- tetragonal CdZnS$_2$ (cadmium zinc sulfide) [P-4m2], pressure: 2 GPa: PET-MAD-S 1.6+D3(BJ) (machine-learned potential) atomic volume 21.4 Å³ per atom
- trigonal W$_2$Nb intermetallic [P-3m1], in the W$_2$Mo lattice: GGA-PBEsol (remark: without LO-TO splitting) highest optical phonon frequency at Γ 257 cm-1
- cubic TaWMo$_2$ intermetallic [Fm-3m]: r²SCAN atomic volume 16.2 Å³ per atom
- 2H-CuScO$_2$: PBE0 calculated lowest direct band-gap energy E$_{dir}$ 4.479 eV; vs experiment: CuScO2 (3-layer polytype, R-3m): optical gap 3.88 eV (powder, UV-vis absorption spectra)
- tetragonal AlBAs$_2$ [P-4m2], biaxially strained by +2% in the (001) plane, cell otherwise fixed: GGA-PBEsol hole eff. mass (directional harmonic avg.) 0.206 m_0, strain energy 9.005 meV atom⁻¹, average in-plane normal stress (+ tensile, − compressive) 3.905 GPa
- trigonal HfSiC$_2$ [P3m1]: LDA C$_{13}$ 140.5 GPa, C$_{33}$ 246.4 GPa, C$_{44}$ 46.03 GPa, Hill-averaged Poisson ratio 0.341, polycrystalline longitudinal sound velocity 5.938 km/s, shear sound speed (polycrystalline) 2.917 km/s
- tetragonal MgAl$_2$GeN$_4$ [I-4], in the MgGa$_2$GeN$_4$ lattice: GGA-PBEsol (remark: doubtful) hole eff. mass (directional harmonic avg.) 1.608 m_0
- AlB2-type NbB2 [P6/mmm], +2% biaxial strain in the (11-20) plane: GGA-PBEsol D(E) averaged from about 0.2 eV below to about 0.2 eV above E$_F$ 0.357 states/eV per atom, ⟨v$_F$⟩ 7.920 10⁵ m/s, direction-averaged Drude plasma frequency 8.336 eV, ρ$_{0λ}$ averaged over transport directions 6.109 10⁻¹⁶ Ω m², strain energy 14.16 meV atom⁻¹, average in-plane normal stress (+ tensile, − compressive) 12.04 GPa